Calculated properties

| compound | space group | case | experiment | theory | remark | result |
|---|---|---|---|---|---|---|
| cubic O$_{8}$Sr$_{6}$Ta | Fm-3m, #225 | - | - | SevenNet-0 (machine-learned potential) | - | formation energy -2.79 eV per atom |
| VMn3Pd12 | P4/mmm | - | - | SevenNet-0 (machine-learned potential) | - | lowest optical phonon frequency at Γ (imaginary shown as negative) 46.67 1/cm |
| monoclinic C$_{7}$H$_{4}$NiO$_{2}$S$_{7}$ | C2/c, #15 | under 2 GPa | C7H4NiO2S7 (C2/c) at ambient pressure: volume = 15.38 Å³/atom (diffraction) | vdW-DF-cx | - | cell volume per atom 13.0 Å3/atom |
| hexagonal AlLaNi | P-62m, #189 | (0001) in-plane biaxial strain of +0.8% | - | r²SCAN | - | cell volume per atom 20.2 Å3/atom |
| tetragonal Ir$_{3}$Mn$_{2}$Zn | P4/mmm, #123 | - | - | LDA | not the ground state | density of states N(E) averaged over approximately E$_{F}$ ± 0.2 eV 0.998 states/eV per atom; DOS spin polarization near E$_{F}$ 5.11 %; maximum local spin moment 0.291 μB |
| tetragonal AgCdLiSe$_{4}$Si | I-4, #82 | - | - | PBEsol | - | directional harmonic mean hole mass ⟨1/m$_{h}$*⟩⁻¹ 0.876 m0; Hill-averaged shear modulus G$_{H}$ 15.22 GPa; VRH-averaged elastic modulus E 41.10 GPa; elastic stiffness constant C$_{11}$ 61.66 GPa; elastic stiffness constant C$_{12}$ 42.60 GPa |
| orthorhombic CO$_{2}$ | Pnma, #62 | under 2 GPa | - | HSE06+D3 | - | computed min. direct gap 8.624 eV |
| HP3-S$_{2}$Si | - | +2.4% shear deformation between [110] and [001] | - | r²SCAN | - | computed min. direct gap 3.685 eV |
| TaCo2Al5 | I4/mmm | - | - | LDA | - | power reflection coefficient at 589 nm 54.74 %; refractive index n (λ = 589 nm) 3.527; absorption index k at 589 nm 3.267; refractive index n (λ = 193 nm) 1.608; absorption index k at 193 nm 2.610 |
| SrAuSe2 | C2/m | - | - | SCAN | doubtful: it includes the strain energy of another functional's geometry | formation energy -1.19 eV per atom |
| orthorhombic Al$_{2}$CrNi$_{3}$ | Cmmm, #65 | collinear up-up-down state | - | PBEsol | - | maximum local spin moment 2.496 μB; density of states N(E) averaged over approximately E$_{F}$ ± 0.4 eV 0.787 states/eV per atom; DOS spin polarization near E$_{F}$ 2.80 % |
| tetragonal Al$_{2}$Ir$_{3}$Ta | P4/mmm, #123 | under 10 GPa | - | HSE06 | - | computed band gap E$_{g}$ 0.00 eV |
| β-BeO | - | (100) in-plane biaxial strain of +1% | unstrained BeO (P42/mnm): volume = 6.97 Å³/atom (diffraction) | HSE06 | - | cell volume per atom 7.2 Å3/atom |
| tetragonal Fe$_{3}$MnNi$_{3}$Pt | P-4m2, #115 | - | - | TASK | - | magnetic moment per atom 0.04 μB per atom |
| SrCu2GeSb2 | P-3m1 | +2% biaxial strain in the (0001) plane | - | HSE06 | - | cell volume per atom 23.4 Å3/atom |
| Cr3FeCo4 | I4/mmm | +3% biaxial strain in the (001) plane | - | r²SCAN | doubtful | density of states N(E) averaged over approximately E$_{F}$ ± 0.4 eV 0.951 states/eV per atom; maximum local spin moment 2.816 μB |
| orthorhombic SSn$_{3}$ | Pmm2, #25 | - | - | r²SCAN | - | d$_{max}$ from Sn to its first coordination shell 3.108 Å |
| rhombohedral Cu$_{5}$Ge | R32, #155 | uniaxially strained by +1.5% along [11-20] | - | HSE06 | - | density of states N(E) averaged over approximately E$_{F}$ ± 0.2 eV 0.230 states/eV per atom; strain energy per atom 0.875 meV/atom; uniaxial normal stress (compression negative) 1.367 GPa |
| rhombohedral BN | R3m, #160 | - | - | r²SCAN | - | directional harmonic mean hole mass ⟨1/m$_{h}$*⟩⁻¹ 0.669 m0 |
| orthorhombic BCo$_{2}$Pd | Cmcm, #63 | - | - | GAM | doubtful | formation energy -0.11 eV per atom |
| rhombohedral Cd$_{5}$Mg$_{2}$Te$_{7}$ | R3m, #160 | - | - | HSE06 | - | formation energy -0.71 eV per atom |
| Li3AcAs2 | P-3m1 | - | - | N12-SX | - | electron band mass 0.28 m0 |
| orthorhombic AlFS | Amm2, #38 | - | - | HSE06+BSE | - | E$_{b}$^exc of the direct-exciton ground state 0.732 eV; energy of the lowest optically active exciton 3.552 eV; real part of the complex refractive index at 589 nm with excitonic effects 2.055 |
| monoclinic Br$_{4}$Cl$_{2}$LuY | C2, #5 | (001) in-plane biaxial strain of +0.75% | - | HSE06+D3 | - | cell volume per atom 35.4 Å3/atom |